Relaxed structures from a DFT study of interstitial Mn in Sc2O3 (Ia-3)

They can include metastable forms and reference structures, such as a clean host or a free molecule. Learned potentials proposed many of the starting structures, and made any amorphous part.

A periodic cell (MnO48Sc32, charge +2, atomic moments summing to 2.9 μB), relaxed in r2SCAN with forces of up to 0.12 eV/Å left:
81
Lattice="0 0 -9.8336 0 9.8336 0 9.8336 0 0" pbc="T T T"
Sc 2.445 2.802 -9.83
Sc 0.017 4.902 -9.819
Sc 4.903 9.832 -9.831
O 3.512 1.284 -8.9
O 6.267 3.599 -8.935
O 1.402 6.198 -8.869
O 8.296 8.496 -8.745
O 5.85 6.319 -8.597
O 3.933 8.433 -8.556
O 8.886 1.402 -8.539
O 0.926 3.522 -8.528
O 3.617 3.979 -8.451
O 1.267 8.921 -8.453
O 6.188 0.945 -8.422
O 8.483 5.989 -8.314
Sc 4.88 2.447 -7.732
Sc 0.154 7.395 -7.679
Sc 2.791 0.02 -7.38
Sc 7.013 4.757 -7.407
Sc 2.109 4.876 -7.359
Mn 7.367 7.364 -7.371
Sc 7.722 0.137 -7.333
Sc 4.746 7.333 -7.061
Sc 0.021 2.447 -7.006
O 6.251 8.738 -6.426
O 1.284 0.914 -6.287
O 8.546 3.949 -6.317
O 3.635 5.807 -6.287
O 3.974 1.373 -6.21
O 5.848 3.492 -6.2
O 0.966 6.295 -6.183
O 8.884 8.41 -6.142
O 6.439 6.233 -5.996
O 3.499 8.531 -5.87
O 8.467 1.294 -5.804
O 1.389 3.612 -5.838
Sc 2.454 2.093 -4.907
Sc 7.379 2.796 -4.895
Sc 4.921 4.881 -4.905
Sc 9.831 4.896 -4.908
Sc 2.457 7.008 -4.88
Sc 0.013 9.823 -4.877
Sc 4.884 9.827 -4.92
Sc 7.393 7.723 -4.728
O 6.295 1.267 -4.006
O 3.544 3.62 -3.998
O 8.429 6.184 -3.941
O 1.405 8.527 -3.947
O 0.947 1.389 -3.603
O 8.895 3.51 -3.615
O 3.995 6.289 -3.638
O 5.827 8.451 -3.634
O 3.631 0.906 -3.539
O 6.209 3.96 -3.523
O 1.287 5.835 -3.518
O 8.552 8.881 -3.458
Sc 4.908 2.441 -2.814
Sc 0.029 7.353 -2.784
Sc 7.007 0.028 -2.456
Sc 2.801 4.895 -2.462
Sc 2.099 0 -2.443
Sc 7.731 4.868 -2.449
Sc 9.827 2.453 -2.092
Sc 4.873 7.375 -2.122
O 8.527 0.935 -1.382
O 1.27 3.988 -1.366
O 6.183 5.847 -1.448
O 3.615 8.893 -1.389
O 5.839 1.384 -1.29
O 3.953 3.506 -1.302
O 8.909 6.279 -1.271
O 0.906 8.439 -1.268
O 3.497 6.2 -0.958
O 6.305 8.545 -0.965
O 1.357 1.275 -0.906
O 8.44 3.627 -0.9
Sc 7.343 7.007 -0.178
Sc 9.815 0.015 -0.001
Sc 7.356 2.098 -0.01
Sc 4.89 4.905 -0.027
Sc 2.444 7.721 -0.028

A periodic cell (MnO48Sc32, charge +2, atomic moments summing to 4.8 μB), relaxed in r2SCAN with forces of up to 0.11 eV/Å left:
81
Lattice="0 0 -9.8336 0 9.8336 0 9.8336 0 0" pbc="T T T"
Sc 0.011 4.892 -9.817
Sc 4.906 9.826 -9.831
O 3.513 1.28 -8.901
O 6.279 3.612 -8.921
O 1.423 6.191 -8.886
O 8.366 8.538 -8.823
O 3.945 8.425 -8.55
O 8.885 1.419 -8.544
O 0.94 3.513 -8.531
O 5.912 6.365 -8.544
O 1.287 8.916 -8.46
O 6.189 0.954 -8.43
O 3.627 3.988 -8.441
O 8.54 5.912 -8.369
Sc 4.87 2.443 -7.729
Sc 0.183 7.379 -7.715
Sc 2.791 0.018 -7.38
Sc 7.712 0.176 -7.356
Sc 7.022 4.718 -7.383
Sc 2.111 4.878 -7.359
Mn 7.367 7.362 -7.368
Sc 0.03 2.451 -7.01
Sc 4.718 7.35 -7.025
O 6.194 8.815 -6.371
O 1.274 0.907 -6.298
O 8.546 3.941 -6.309
O 3.615 5.813 -6.279
O 3.962 1.382 -6.209
O 5.848 3.476 -6.195
O 0.957 6.304 -6.189
O 8.822 8.363 -6.195
O 6.369 6.189 -5.915
O 3.477 8.537 -5.853
O 8.455 1.283 -5.818
O 1.388 3.615 -5.838
Sc 4.89 0.002 -4.923
Sc 2.45 2.095 -4.904
Sc 7.376 2.787 -4.882
Sc 4.919 4.888 -4.897
Sc 9.829 4.902 -4.908
Sc 2.446 7.005 -4.87
Sc 0.004 9.81 -4.895
Sc 7.353 7.71 -4.721
O 6.295 1.272 -3.991
O 3.526 3.616 -3.983
O 1.387 8.528 -3.963
O 8.429 6.185 -3.945
O 0.924 1.373 -3.621
O 8.899 3.508 -3.62
O 3.989 6.289 -3.628
O 5.814 8.455 -3.617
O 3.62 0.922 -3.528
O 6.205 3.956 -3.517
O 1.282 5.83 -3.515
O 8.543 8.883 -3.48
Sc 4.9 2.446 -2.805
Sc 0.024 7.355 -2.791
Sc 2.099 0.001 -2.451
Sc 2.804 4.894 -2.454
Sc 7.725 4.866 -2.457
Sc 7.009 0.028 -2.449
Sc 0 2.448 -2.1
Sc 4.877 7.373 -2.114
O 8.529 0.938 -1.388
O 1.281 3.973 -1.377
O 6.192 5.845 -1.426
O 3.619 8.898 -1.389
O 5.836 1.387 -1.285
O 3.978 3.522 -1.284
O 8.92 6.273 -1.288
O 0.912 8.44 -1.277
O 6.306 8.543 -0.961
O 1.374 1.279 -0.923
O 8.439 3.623 -0.914
O 3.513 6.201 -0.942
Sc 7.381 7.019 -0.185
Sc 9.816 0.007 -0.007
Sc 7.358 2.108 -0.023
Sc 2.453 2.801 -0.003
Sc 4.896 4.918 -0.012
Sc 2.455 7.724 -0.035

A periodic cell (MnO48Sc32, charge +4, atomic moments summing to 2.9 μB), relaxed in r2SCAN:
81
Lattice="0 0 -9.8336 0 9.8336 0 9.8336 0 0" pbc="T T T"
Sc 2.455 2.801 -9.831
O 3.511 1.292 -8.9
O 6.279 3.651 -8.94
O 1.403 6.187 -8.868
O 8.181 8.493 -8.683
O 3.903 8.425 -8.572
O 8.868 1.401 -8.549
O 0.94 3.504 -8.529
O 3.63 4.008 -8.46
O 6.051 6.547 -8.496
O 1.246 8.932 -8.457
O 6.166 0.996 -8.432
O 8.493 6.047 -8.182
Sc 4.859 2.471 -7.727
Sc 0.233 7.374 -7.667
Sc 2.783 0.033 -7.389
Sc 7.665 0.235 -7.359
Sc 7.068 4.658 -7.38
Sc 2.116 4.862 -7.352
Mn 7.366 7.363 -7.369
Sc 4.665 7.352 -7.072
Sc 0.042 2.425 -7.012
O 6.239 8.68 -6.556
O 1.271 0.887 -6.28
O 8.569 3.899 -6.307
O 3.654 5.794 -6.282
O 3.959 1.392 -6.211
O 5.867 3.492 -6.19
O 0.997 6.304 -6.167
O 8.681 8.18 -6.242
O 6.552 6.234 -6.055
O 3.497 8.543 -5.873
O 8.457 1.242 -5.799
O 1.39 3.605 -5.84
Sc 4.843 0.02 -4.895
Sc 2.444 2.096 -4.907
Sc 7.386 2.779 -4.868
Sc 4.892 4.84 -4.883
Sc 0.01 4.888 -4.892
Sc 2.473 7.006 -4.862
Sc 0.024 0.006 -4.844
Sc 7.357 7.661 -4.669
O 6.278 1.267 -4.013
O 3.535 3.615 -3.985
O 1.396 8.521 -3.961
O 8.427 6.162 -3.905
O 5.798 8.453 -3.659
O 0.918 1.364 -3.619
O 8.896 3.506 -3.61
O 4.011 6.275 -3.632
O 3.617 0.914 -3.536
O 6.21 3.957 -3.509
O 1.294 5.835 -3.513
O 8.546 8.862 -3.502
Sc 4.908 2.44 -2.807
Sc 0.034 7.345 -2.786
Sc 7.011 0.04 -2.477
Sc 2.802 4.904 -2.459
Sc 7.727 4.856 -2.428
Sc 2.097 9.825 -2.446
Sc 9.828 2.454 -2.1
Sc 4.868 7.383 -2.121
O 8.527 0.938 -1.397
O 1.284 3.981 -1.369
O 6.189 5.866 -1.404
O 3.608 8.893 -1.394
O 5.839 1.388 -1.296
O 3.984 3.532 -1.287
O 0.891 8.453 -1.274
O 8.937 6.278 -1.246
O 6.308 8.567 -1.001
O 1.367 1.28 -0.919
O 8.458 3.627 -0.893
O 3.507 6.207 -0.945
Sc 7.377 7.067 -0.235
Sc 4.88 4.889 -0.06
Sc 4.891 0.007 -0.013
Sc 0.009 0.053 -0.024
Sc 7.35 2.115 -0.039
Sc 0.057 4.877 -0.012
Sc 2.429 7.723 -0.044

A periodic cell (MnO48Sc32, charge +4, net moment 3 μB), relaxed in HSE06:
81
Lattice="0 0 -9.8336 0 9.8336 0 9.8336 0 0" pbc="T T T"
Sc 2.453 2.8 -9.829
O 3.514 1.292 -8.894
O 6.28 3.657 -8.925
O 1.394 6.185 -8.872
O 8.17 8.48 -8.681
O 3.895 8.434 -8.565
O 8.871 1.389 -8.549
O 0.941 3.517 -8.528
O 3.629 3.997 -8.465
O 6.056 6.562 -8.486
O 1.241 8.919 -8.457
O 6.172 1.002 -8.441
O 8.483 6.053 -8.172
Sc 4.861 2.463 -7.728
Sc 0.234 7.359 -7.67
Sc 2.78 0.033 -7.385
Sc 7.667 0.231 -7.375
Sc 7.067 4.664 -7.365
Sc 2.121 4.862 -7.354
Mn 7.367 7.364 -7.37
Sc 4.667 7.369 -7.069
Sc 0.04 2.432 -7.01
O 6.251 8.675 -6.567
O 1.272 0.897 -6.274
O 8.562 3.893 -6.298
O 3.66 5.809 -6.283
O 8.679 8.167 -6.254
O 3.96 1.378 -6.211
O 5.863 3.506 -6.191
O 1.005 6.294 -6.174
O 6.565 6.248 -6.058
O 3.507 8.543 -5.867
O 8.454 1.238 -5.814
O 1.387 3.603 -5.845
Sc 4.84 0.022 -4.879
Sc 2.448 2.095 -4.91
Sc 7.382 2.778 -4.869
Sc 4.876 4.836 -4.878
Sc 0.009 4.889 -4.895
Sc 2.466 7.005 -4.862
Sc 0.025 0.022 -4.84
Sc 7.372 7.664 -4.669
O 6.273 1.27 -4.002
O 3.537 3.61 -3.978
O 1.382 8.523 -3.962
O 8.439 6.169 -3.898
O 5.813 8.452 -3.661
O 0.925 1.363 -3.616
O 8.892 3.51 -3.61
O 4 6.269 -3.63
O 3.615 0.922 -3.539
O 6.208 3.957 -3.522
O 1.295 5.839 -3.516
O 8.546 8.867 -3.509
Sc 4.908 2.444 -2.805
Sc 0.036 7.349 -2.782
Sc 7.008 0.038 -2.467
Sc 2.803 4.903 -2.456
Sc 2.098 9.825 -2.45
Sc 7.727 4.856 -2.438
Sc 9.826 2.451 -2.1
Sc 4.865 7.38 -2.123
O 8.526 0.938 -1.383
O 1.287 3.972 -1.366
O 6.189 5.861 -1.396
O 3.606 8.889 -1.39
O 5.842 1.385 -1.295
O 3.976 3.533 -1.289
O 0.901 8.46 -1.275
O 8.922 6.276 -1.244
O 6.296 8.559 -1.008
O 1.364 1.285 -0.928
O 8.461 3.625 -0.903
O 3.519 6.205 -0.943
Sc 7.363 7.064 -0.237
Sc 4.876 4.873 -0.064
Sc 4.892 0.004 -0.011
Sc 0.026 0.06 -0.028
Sc 7.353 2.116 -0.036
Sc 0.061 4.872 -0.026
Sc 2.435 7.723 -0.044

A periodic cell (MnO48Sc32, charge +3, net moment 4 μB), relaxed in HSE06:
81
Lattice="0 0 -9.8336 0 9.8336 0 9.8336 0 0" pbc="T T T"
O 3.525 1.294 -8.903
O 6.273 3.616 -8.937
O 1.392 6.212 -8.872
O 8.228 8.494 -8.69
O 5.879 6.363 -8.594
O 3.918 8.444 -8.565
O 8.891 1.405 -8.545
O 0.939 3.54 -8.532
O 3.622 3.991 -8.462
O 1.264 8.932 -8.463
O 6.194 0.98 -8.437
O 8.465 6.037 -8.233
Sc 4.871 2.454 -7.742
Sc 0.214 7.408 -7.663
Sc 2.799 0.035 -7.386
Sc 7.03 4.688 -7.4
Sc 2.117 4.88 -7.363
Mn 7.375 7.374 -7.374
Sc 7.719 0.227 -7.349
Sc 4.702 7.34 -7.086
Sc 0.044 2.461 -7.007
O 6.284 8.711 -6.516
O 1.294 0.924 -6.288
O 8.555 3.934 -6.312
O 3.652 5.816 -6.286
O 3.977 1.374 -6.217
O 5.858 3.509 -6.204
O 0.998 6.304 -6.184
O 8.87 8.385 -6.155
O 6.521 6.254 -6.059
O 3.524 8.536 -5.877
O 8.476 1.298 -5.812
O 1.392 3.62 -5.847
Sc 4.868 0.018 -4.899
Sc 2.455 2.099 -4.913
Sc 7.389 2.802 -4.883
Sc 0.01 4.909 -4.907
Sc 4.897 4.86 -4.892
Sc 2.47 7.014 -4.87
Sc 0.025 9.829 -4.886
Sc 7.422 7.727 -4.707
O 6.292 1.276 -4.007
O 3.551 3.62 -3.992
O 1.403 8.532 -3.954
O 8.448 6.197 -3.925
O 5.844 8.459 -3.661
O 0.948 1.385 -3.614
O 8.9 3.53 -3.617
O 4.003 6.282 -3.642
O 3.633 0.924 -3.548
O 6.216 3.966 -3.534
O 1.298 5.847 -3.521
O 8.561 8.887 -3.471
Sc 4.915 2.454 -2.81
Sc 0.042 7.363 -2.779
Sc 2.103 0.008 -2.458
Sc 7.014 0.039 -2.461
Sc 2.812 4.907 -2.458
Sc 7.735 4.875 -2.454
Sc 0.001 2.46 -2.105
Sc 4.873 7.386 -2.137
O 8.533 0.948 -1.381
O 1.283 3.991 -1.367
O 6.188 5.861 -1.445
O 3.618 8.901 -1.394
O 5.849 1.385 -1.298
O 3.968 3.53 -1.302
O 8.906 6.289 -1.254
O 0.913 8.466 -1.273
O 3.513 6.216 -0.962
O 6.301 8.55 -0.991
O 1.365 1.294 -0.923
O 8.457 3.638 -0.908
Sc 7.328 7.021 -0.209
Sc 4.906 0.005 -0.008
Sc 0.019 0.055 -0.024
Sc 7.361 2.112 -0.032
Sc 2.461 2.815 -0.002
Sc 0.048 4.896 -0.016
Sc 4.891 4.919 -0.029
Sc 2.447 7.733 -0.045

A periodic cell (MnO48Sc32, charge +1), relaxed in HSE06 with forces of up to 0.12 eV/Å left:
81
Lattice="0 0 -9.8336 0 9.8336 0 9.8336 0 0" pbc="T T T"
Sc 9.825 0.009 -9.83
Sc 0.011 4.918 -9.825
O 3.523 1.298 -8.9
O 6.29 3.629 -8.909
O 1.407 6.203 -8.889
O 8.391 8.522 -8.808
O 3.954 8.446 -8.559
O 8.889 1.405 -8.544
O 0.944 3.535 -8.532
O 5.941 6.359 -8.524
O 1.289 8.91 -8.462
O 6.194 0.962 -8.447
O 3.631 3.994 -8.447
O 8.524 5.942 -8.393
Sc 4.896 2.458 -7.737
Sc 0.101 7.371 -7.709
Sc 2.805 0.011 -7.386
Sc 7.708 0.097 -7.378
Sc 7.041 4.819 -7.372
Sc 2.114 4.902 -7.363
Mn 7.375 7.373 -7.374
Sc 0.02 2.455 -7.012
Sc 4.815 7.379 -7.041
O 6.226 8.806 -6.358
O 1.287 0.921 -6.301
O 8.556 3.953 -6.302
O 3.628 5.84 -6.286
O 3.973 1.379 -6.218
O 5.861 3.511 -6.206
O 0.963 6.302 -6.192
O 8.808 8.389 -6.224
O 6.356 6.226 -5.94
O 3.508 8.544 -5.858
O 8.46 1.288 -5.84
O 1.393 3.617 -5.85
Sc 2.46 2.093 -4.916
Sc 7.385 2.803 -4.904
Sc 0.004 4.912 -4.912
Sc 4.924 4.906 -4.918
Sc 2.459 7.012 -4.892
Sc 4.907 9.83 -4.925
Sc 9.83 9.825 -4.909
Sc 7.377 7.708 -4.814
O 6.299 1.286 -3.993
O 3.541 3.623 -3.99
O 8.45 6.192 -3.951
O 1.379 8.535 -3.972
O 0.928 1.373 -3.627
O 8.902 3.521 -3.618
O 3.992 6.297 -3.629
O 5.84 8.462 -3.626
O 3.624 0.927 -3.544
O 6.216 3.971 -3.536
O 1.299 5.847 -3.52
O 8.547 8.889 -3.509
Sc 4.911 2.459 -2.824
Sc 0.015 7.364 -2.8
Sc 2.094 0.006 -2.457
Sc 7.014 0.02 -2.458
Sc 2.824 4.908 -2.456
Sc 7.735 4.894 -2.458
Sc 0.003 2.454 -2.094
Sc 4.902 7.383 -2.112
O 8.533 0.943 -1.379
O 1.29 3.985 -1.373
O 6.203 5.857 -1.406
O 3.617 8.901 -1.393
O 5.848 1.394 -1.3
O 3.99 3.54 -1.29
O 8.908 6.285 -1.289
O 0.923 8.452 -1.286
O 6.3 8.557 -0.964
O 1.373 1.293 -0.925
O 8.45 3.628 -0.922
O 3.534 6.214 -0.943
Sc 7.37 7.041 -0.102
Sc 4.913 0.004 -0.002
Sc 7.363 2.111 -0.012
Sc 2.459 2.824 -0.001
Sc 4.917 4.923 -0.009
Sc 2.456 7.735 -0.021

A periodic cell (MnO48Sc32, charge -1), relaxed in HSE06 with forces of up to 0.14 eV/Å left:
81
Lattice="0 0 -9.8336 0 9.8336 0 9.8336 0 0" pbc="T T T"
Sc 9.769 0.009 -9.806
Sc 2.449 2.811 -9.831
Sc 2.434 7.733 -9.813
O 8.355 8.503 -9.027
O 3.518 1.298 -8.91
O 6.283 3.631 -8.916
O 1.379 6.219 -8.906
O 8.829 1.462 -8.593
O 0.944 3.582 -8.573
O 6.159 0.961 -8.492
O 3.612 3.983 -8.45
O 8.507 5.806 -8.476
O 5.823 6.292 -8.547
O 3.971 8.435 -8.536
O 1.278 8.925 -8.419
Sc 4.899 2.451 -7.743
Sc 9.809 7.396 -7.721
Sc 7.643 9.776 -7.459
Sc 6.998 4.916 -7.388
Sc 2.097 4.953 -7.374
Sc 2.826 9.817 -7.316
Sc 9.825 2.586 -7.079
Sc 4.902 7.375 -7.016
Mn 0.17 9.798 -6.972
O 1.476 1.299 -6.532
O 8.507 3.996 -6.288
O 3.61 5.868 -6.309
O 6.151 8.882 -6.301
O 4.06 1.383 -6.185
O 5.861 3.516 -6.223
O 0.912 6.301 -6.206
O 8.752 8.395 -6.249
O 8.613 1.216 -5.917
O 6.285 6.197 -5.864
O 1.397 3.729 -5.83
O 3.552 8.535 -5.816
Sc 2.486 2.16 -4.95
Sc 7.407 2.767 -4.942
Sc 4.915 4.919 -4.928
Sc 9.822 4.938 -4.915
Sc 2.407 7.061 -4.941
Sc 7.353 7.711 -4.923
Sc 4.922 9.825 -4.904
Sc 0.031 9.752 -4.718
O 6.353 1.266 -3.992
O 3.546 3.637 -3.984
O 8.424 6.185 -3.968
O 1.438 8.509 -3.821
O 1.012 1.417 -3.634
O 8.888 3.499 -3.643
O 6.223 3.947 -3.568
O 3.96 6.299 -3.64
O 5.838 8.431 -3.619
O 3.644 0.959 -3.516
O 1.278 5.849 -3.523
O 8.509 8.79 -3.46
Sc 4.929 2.452 -2.825
Sc 0.002 7.339 -2.75
Sc 2.806 4.921 -2.474
Sc 7.711 4.895 -2.483
Sc 2.126 0.02 -2.408
Sc 7.005 9.798 -2.444
Sc 0.001 2.456 -2.116
Sc 4.887 7.366 -2.116
O 8.526 0.944 -1.43
O 1.289 3.975 -1.406
O 6.174 5.83 -1.423
O 3.606 8.887 -1.377
O 5.836 1.369 -1.321
O 3.968 3.523 -1.307
O 8.869 6.276 -1.298
O 0.92 8.444 -1.235
O 8.437 3.622 -0.97
O 6.25 8.516 -0.952
O 1.361 1.302 -0.927
O 3.498 6.212 -0.945
Sc 4.886 0 -0.002
Sc 7.348 2.121 -0.033
Sc 4.891 4.912 -0.009
Sc 9.821 4.926 -0.015
Sc 7.34 6.98 -0.018

A periodic cell (MnO48Sc32, charge +3, net moment 2 μB), relaxed in HSE06:
81
Lattice="0 0 -9.8336 0 9.8336 0 9.8336 0 0" pbc="T T T"
Sc 2.452 2.804 -9.829
O 3.52 1.292 -8.897
O 6.282 3.65 -8.914
O 1.406 6.189 -8.878
O 8.265 8.496 -8.729
O 3.912 8.434 -8.558
O 8.875 1.396 -8.546
O 0.939 3.52 -8.525
O 3.628 3.994 -8.456
O 6.013 6.499 -8.489
O 1.264 8.918 -8.465
O 6.184 0.982 -8.443
O 8.505 6.024 -8.234
Sc 4.875 2.458 -7.729
Sc 0.213 7.37 -7.691
Sc 2.788 0.029 -7.387
Sc 7.69 0.17 -7.377
Sc 7.044 4.725 -7.362
Sc 2.113 4.866 -7.353
Mn 7.368 7.364 -7.37
Sc 0.026 2.437 -7.009
Sc 4.688 7.358 -7.048
O 6.23 8.704 -6.505
O 1.273 0.901 -6.283
O 8.551 3.912 -6.296
O 3.638 5.81 -6.275
O 8.722 8.23 -6.25
O 3.962 1.374 -6.214
O 5.86 3.499 -6.193
O 0.989 6.294 -6.181
O 6.47 6.232 -6.01
O 3.495 8.539 -5.862
O 8.452 1.245 -5.825
O 1.381 3.603 -5.843
Sc 0.011 0.001 -4.864
Sc 4.861 0.009 -4.899
Sc 2.449 2.091 -4.911
Sc 7.38 2.781 -4.88
Sc 0.001 4.893 -4.899
Sc 4.9 4.861 -4.89
Sc 2.457 7 -4.863
Sc 7.36 7.677 -4.728
O 6.277 1.27 -4
O 3.54 3.613 -3.981
O 1.375 8.521 -3.964
O 8.433 6.176 -3.92
O 0.921 1.358 -3.62
O 8.892 3.511 -3.61
O 3.997 6.275 -3.626
O 5.819 8.454 -3.648
O 3.615 0.917 -3.544
O 6.21 3.957 -3.523
O 1.29 5.838 -3.515
O 8.539 8.871 -3.512
Sc 4.907 2.445 -2.81
Sc 0.02 7.352 -2.789
Sc 7.007 0.026 -2.464
Sc 2.808 4.903 -2.454
Sc 2.093 9.825 -2.452
Sc 7.727 4.869 -2.441
Sc 9.827 2.45 -2.096
Sc 4.881 7.377 -2.116
O 8.524 0.938 -1.382
O 1.285 3.977 -1.361
O 6.196 5.857 -1.393
O 3.611 8.89 -1.391
O 5.842 1.384 -1.296
O 3.981 3.537 -1.285
O 8.916 6.274 -1.257
O 0.904 8.453 -1.28
O 6.301 8.553 -0.986
O 1.361 1.283 -0.925
O 8.457 3.625 -0.905
O 3.526 6.207 -0.941
Sc 7.374 7.052 -0.178
Sc 0.002 0.035 -0.016
Sc 4.9 0.001 -0.006
Sc 7.355 2.114 -0.025
Sc 0.041 4.886 -0.007
Sc 4.89 4.894 -0.041
Sc 2.444 7.728 -0.042

A periodic cell (MnO48Sc32, charge +1, net moment 2 μB), relaxed in HSE06:
81
Lattice="0 0 -9.8336 0 9.8336 0 9.8336 0 0" pbc="T T T"
Sc 0.014 4.914 -9.83
O 3.535 1.282 -8.908
O 6.285 3.59 -8.934
O 1.408 6.201 -8.894
O 8.379 8.517 -8.79
O 5.837 6.273 -8.59
O 3.964 8.437 -8.561
O 6.213 0.94 -8.451
O 8.909 1.405 -8.548
O 0.943 3.537 -8.54
O 3.626 3.967 -8.463
O 1.3 8.91 -8.47
O 8.502 5.935 -8.381
Sc 4.902 2.438 -7.748
Sc 0.12 7.393 -7.707
Sc 2.815 0.006 -7.388
Sc 7.754 0.12 -7.355
Sc 7.014 4.78 -7.409
Sc 2.12 4.894 -7.376
Mn 7.385 7.367 -7.382
Sc 4.816 7.339 -7.056
Sc 0.033 2.463 -7.015
O 6.267 8.798 -6.382
O 1.31 0.933 -6.301
O 8.556 3.96 -6.313
O 3.635 5.823 -6.294
O 3.992 1.363 -6.224
O 5.86 3.495 -6.215
O 0.971 6.296 -6.202
O 8.932 8.461 -6.174
O 6.391 6.216 -5.974
O 1.401 3.617 -5.856
O 3.528 8.532 -5.87
O 8.485 1.31 -5.83
Sc 0.025 0 -4.9
Sc 2.476 2.094 -4.922
Sc 7.392 2.806 -4.91
Sc 0.013 4.908 -4.92
Sc 4.933 4.894 -4.927
Sc 2.47 7.01 -4.901
Sc 4.922 9.82 -4.934
Sc 7.408 7.729 -4.817
O 6.315 1.276 -4.001
O 3.561 3.618 -4.003
O 8.459 6.197 -3.964
O 1.41 8.534 -3.963
O 3.647 0.917 -3.555
O 0.967 1.392 -3.616
O 8.909 3.521 -3.625
O 4.001 6.286 -3.643
O 5.857 8.449 -3.639
O 6.226 3.966 -3.545
O 1.306 5.846 -3.531
O 8.563 8.888 -3.494
Sc 4.926 2.444 -2.83
Sc 0.029 7.365 -2.803
Sc 2.115 0.002 -2.46
Sc 7.024 0.009 -2.463
Sc 2.819 4.897 -2.47
Sc 7.746 4.891 -2.467
Sc 0.01 2.455 -2.1
Sc 4.906 7.368 -2.127
O 8.543 0.933 -1.385
O 1.288 3.983 -1.375
O 6.206 5.845 -1.437
O 3.629 8.888 -1.399
O 5.859 1.379 -1.305
O 3.969 3.509 -1.314
O 8.913 6.284 -1.292
O 0.935 8.446 -1.286
O 3.526 6.199 -0.968
O 6.31 8.536 -0.966
O 1.376 1.282 -0.927
O 8.454 3.623 -0.929
Sc 7.361 7.004 -0.113
Sc 0.003 0.006 -0.004
Sc 7.377 2.094 -0.02
Sc 2.459 2.806 -0.008
Sc 4.911 4.901 -0.03
Sc 2.466 7.723 -0.029
Sc 4.922 9.824 -0.01

A periodic cell (MnO48Sc32, charge +1, net moment 4 μB), relaxed in HSE06:
81
Lattice="0 0 -9.8336 0 9.8336 0 9.8336 0 0" pbc="T T T"
Sc 4.917 -0.001 -9.827
Sc 0.015 4.905 -9.828
O 3.529 1.294 -8.898
O 6.285 3.613 -8.92
O 1.426 6.201 -8.897
O 8.426 8.535 -8.878
O 5.891 6.336 -8.555
O 8.895 1.412 -8.542
O 0.95 3.528 -8.538
O 3.632 3.984 -8.452
O 3.96 8.449 -8.54
O 1.301 8.915 -8.464
O 6.203 0.952 -8.443
O 8.555 5.881 -8.443
Sc 4.898 2.453 -7.734
Sc 0.134 7.378 -7.745
Sc 2.802 0.021 -7.378
Sc 7.727 0.114 -7.356
Sc 7.022 4.801 -7.394
Sc 2.114 4.893 -7.371
Mn 7.375 7.374 -7.374
Sc 0.018 2.462 -7.014
Sc 4.782 7.37 -7.004
O 1.284 0.931 -6.298
O 8.546 3.962 -6.306
O 3.615 5.833 -6.286
O 6.195 8.867 -6.306
O 3.966 1.386 -6.212
O 5.854 3.502 -6.207
O 0.956 6.299 -6.209
O 8.858 8.412 -6.194
O 1.387 3.621 -5.851
O 6.323 6.213 -5.871
O 3.49 8.547 -5.852
O 8.465 1.301 -5.83
Sc 4.901 0.01 -4.921
Sc 2.456 2.102 -4.909
Sc 7.376 2.804 -4.905
Sc -0.001 4.915 -4.922
Sc 4.924 4.906 -4.915
Sc 2.45 7.011 -4.895
Sc 0.003 9.827 -4.908
Sc 7.351 7.74 -4.742
O 6.298 1.289 -3.98
O 3.535 3.624 -3.979
O 8.444 6.207 -3.96
O 1.384 8.535 -3.969
O 0.934 1.379 -3.623
O 8.9 3.525 -3.627
O 3.982 6.301 -3.628
O 5.829 8.472 -3.6
O 3.62 0.94 -3.531
O 6.213 3.968 -3.533
O 1.293 5.848 -3.532
O 8.54 8.892 -3.489
Sc 4.91 2.459 -2.814
Sc 0.029 7.369 -2.808
Sc 2.1 0.006 -2.457
Sc 2.816 4.908 -2.459
Sc 7.74 4.88 -2.473
Sc 7.009 0.034 -2.442
Sc 0.006 2.455 -2.101
Sc 4.887 7.379 -2.107
O 8.536 0.947 -1.382
O 1.296 3.975 -1.385
O 6.209 5.856 -1.426
O 3.622 8.9 -1.384
O 5.849 1.39 -1.288
O 3.982 3.536 -1.292
O 8.921 6.276 -1.315
O 0.934 8.447 -1.288
O 6.306 8.541 -0.956
O 1.381 1.291 -0.937
O 8.452 3.625 -0.935
O 3.532 6.213 -0.946
Sc 7.399 7.008 -0.173
Sc 9.825 0.009 -0.001
Sc 7.373 2.11 -0.011
Sc 2.46 2.812 -0.007
Sc 4.913 4.921 -0.007
Sc 2.467 7.737 -0.021
